Simulation summary

Formula & Space group & Case & Method & Remark & Result & measured \\
\hline
rock-salt CaSe & Fm-3m & (110) surface, 6.2 Å film & PBE0@PBE & - & electron affinity (EA) 2.1 eV & CaSe (Fm-3m): electron affinity = 2.32 eV (temperature dependence of conductivity and thermionic emission) \\
PtAu & P$\bar{6}$m2, #187 & - & r²SCAN & - & formation enthalpy 0.0 eV per atom & - \\
WGeSi & I4mm & (100) surface, 8.1 Å film & GGA-PBEsol & - & WF 4.9 eV & - \\
TaNbP$_2$ & Imm2, #44 & point defect Ta$_{Nb}$ (q = 0), 36-atom cell, chemical potentials of the pure elements & GGA-PBEsol & doubtful & defect formation energy 0.2 eV & - \\
MgFe$_2$SnO$_6$ & R3, #146 & point defect Bi$_{Mg}$, sublattice concentration 1/4 & GGA-PBEsol & doubtful & total magnetic moment per cell 0.217 μ_B; maximum local spin moment 3.654 μ_B & - \\
FeCoNi$_2$B$_2$ & Fmm2, #42 & - & MACE-MPA-0 (machine-learned potential) & - & modulus of rigidity (Hill average) 115.9 GPa; polycrystalline Young's modulus (Hill) 300.1 GPa & - \\
ThNa2F6(10-10) surface & P-62m, #189 & d_slab = 20.7 Å & GGA-PBEsol & - & electron affinity (EA) 1.3 eV & - \\
half-Heusler TiNiSn & F-43m & (110) surface, 8.3 Å film & GGA-PBEsol & - & WF 4.3 eV & - \\
Ni$_3$IrSi$_4$ & Pm, #6 & point defect Ir$_{Ni}$ (q = 0) (site 2 of 3), supercell of 32 atoms & GGA-PBEsol & - & mean radial shift ⟨Δr⟩ of the defect's first neighbours (negative if inward) 0.039 Å; maximum host-atom displacement 0.065 Å & - \\
polar orthorhombic ZrO$_2$ & - & point defect V$_{Zr}$ (q = 0), supercell of 24 atoms & GGA-PBE & - & total magnetic moment per cell 4 μ_B; maximum local spin moment 0.757 μ_B & - \\
(100) PdNiGe$_2$ surface & Pmn2$_1$, #31 & 5.4-Å-thick slab & PW91 & - & density of electronic states g(E) within roughly 0.2 eV on either side of the Fermi level 0.447 states/eV per atom & - \\
HfTi$_3$ & Imm2, #44 & - & GGA-PBEsol & - & density of electronic states g(E) within roughly 0.4 eV on either side of the Fermi level 1.192 states/eV per atom; ħω_p (directional average) 3.784 eV; orientationally averaged ρλ figure of merit 12.03 10⁻¹⁶ Ω m²; ΔH$_{mix}$ from the P63/mmc end members Hf and Ti 34.48 meV/atom & - \\
Zr4AgCu & C2/m & (100) surface, 22.7 Å film & GGA-PBEsol & - & density of electronic states g(E) within roughly 0.2 eV on either side of the Fermi level 0.959 states/eV per atom & - \\
AlAs & - & (10$\bar{1}$0)-oriented film, thickness of about 14 Å, with substitution of the outermost As by Sb & GGA-PBEsol & - & theoretical direct gap E$_g$,dir 0.765 eV & - \\
anhydrite (CaSO$_4$) & - & point defect Ag$_{Ca}$, sublattice concentration 1/8 & PET-OMat-S (machine-learned potential) & - & substitution energy 7.6 eV & - \\
Ga5PAs4 & R3m & - & PET-OMAD-S+D3(BJ) (machine-learned potential) & - & formation enthalpy -0.3 eV per atom & - \\